DFT results

Compound & Symmetry & System & Functional & Result & experimental value \\
\hline
rhombohedral ordered CdS$_{0.2}$Se$_{0.4}$Te$_{0.4}$ & R3m & - & DFT (PBE) & lattice parameter a 4.465 Å; lattice parameter c 54.74 Å; D$_{calc}$ 5.308 g/cm^3; mean nearest-neighbour (NN) spacing 2.688 Å; shortest Se nearest-neighbour distance 2.676 Å; longest Se–X distance (X = first-shell neighbor) 2.714 Å & - \\
orthorhombic Sr$_{4}$Ni$_{6}$TeO$_{16}$ & Fmm2 & - & PBE+U & lattice parameter a 13.86 Å; b lattice parameter 13.87 Å; lattice parameter c 9.829 Å & - \\
ordered W$_{0.25}$Mo$_{0.75}$S$_{2}$ & - & two-dimensional structure, uniaxially strained by +3% along a shortest lattice vector & DFT (r2SCAN) & lattice parameter a 3.279 Å; b lattice parameter 10.94 Å; mean nearest-neighbour (NN) spacing 2.397 Å; vertical height h between the lowest and highest atoms 3.089 Å; shortest W nearest-neighbour distance 2.392 Å; longest W–X distance (X = first-shell neighbor) 2.425 Å & - \\
monoclinic ordered MoTe$_{1.75}$S$_{0.25}$ & Cm & (001) biaxial strain, ε = -1.5% & rev-vdW-DF2 & lattice parameter a 28.16 Å; b lattice parameter 3.433 Å; lattice parameter c 6.061 Å; D$_{calc}$ 7.581 g/cm^3; mean nearest-neighbour (NN) spacing 2.646 Å; shortest S nearest-neighbour distance 2.426 Å & - \\
orthorhombic PHF$_{2}$ & P2$_{1}$2$_{1}$2$_{1}$ & under an applied pressure of 1.5 GPa & r²SCAN+D3(BJ) & lattice parameter a 4.131 Å; b lattice parameter 5.927 Å; lattice parameter c 7.313 Å; D$_{calc}$ 2.596 g/cm^3; mean nearest-neighbour (NN) spacing 1.505 Å; shortest H nearest-neighbour distance 1.403 Å & - \\
L10-ordered IrMn & - & (110) biaxial strain, ε = +1.2% & DFT (PBE) & lattice parameter a 2.714 Å; lattice parameter c 3.654 Å; D$_{calc}$ 15.25 g/cm^3; mean nearest-neighbour (NN) spacing 2.635 Å; shortest Mn nearest-neighbour distance 2.635 Å; longest Mn–X distance (X = first-shell neighbor) 2.714 Å & unstrained IrMn (P4/mmm): a = 2.726, c = 3.643 Å (diffraction) \\
monoclinic ordered In$_{0.75}$Ga$_{0.25}$P$_{0.5}$As$_{0.5}$ & Cm & - & DFT (PBE) & lattice parameter a 13.96 Å; b lattice parameter 4.204 Å; lattice parameter c 7.323 Å; D$_{calc}$ 4.911 g/cm^3; mean nearest-neighbour (NN) spacing 2.522 Å; conventional unit cell angle β 99.97 degrees & - \\
GeSi2O6 & C2 & -1% uniaxial strain along [001] & DFT (PBE) & lattice parameter a 8.833 Å; b lattice parameter 5.007 Å; lattice parameter c 5.517 Å; D$_{calc}$ 3.060 g/cm^3; mean nearest-neighbour (NN) spacing 1.644 Å; shortest Ge nearest-neighbour distance 1.754 Å & - \\
cubic CaCo$_{2}$O$_{4}$ & Fd$\bar{3}$m & - & DFT (r2SCAN) & lattice parameter a 8.434 Å; D$_{calc}$ 4.914 g/cm^3; mean nearest-neighbour (NN) spacing 1.971 Å & - \\
orthorhombic Na$_{6}$NiO$_{4}$ & Cmc2$_{1}$ & - & PBE+U & lattice parameter a 7.621 Å; b lattice parameter 13.25 Å; lattice parameter c 5.925 Å & - \\
hexagonal Pt$_{2}$Si & P6$_{3}$/mmc & under an applied pressure of 4 GPa & DFT (PBEsol) & lattice parameter a 4.081 Å; lattice parameter c 5.957 Å; D$_{calc}$ 16.17 g/cm^3; mean nearest-neighbour (NN) spacing 2.500 Å; shortest Pt nearest-neighbour distance 2.356 Å; longest Pt–X distance (X = first-shell neighbor) 2.979 Å & Pt2Si (α, ZrH2 type, I4/mmm) at ambient pressure: density = 15.196 g/cm³ (at 34 at.% Si, X-ray density) \\
HfTaSi2 & R-3m & - & DFT (PBEsol) & lattice parameter a 3.663 Å; lattice parameter c 18.11 Å; D$_{calc}$ 9.841 g/cm^3; mean nearest-neighbour (NN) spacing 2.580 Å; shortest Hf nearest-neighbour distance 2.636 Å; longest Hf–X distance (X = first-shell neighbor) 2.636 Å & - \\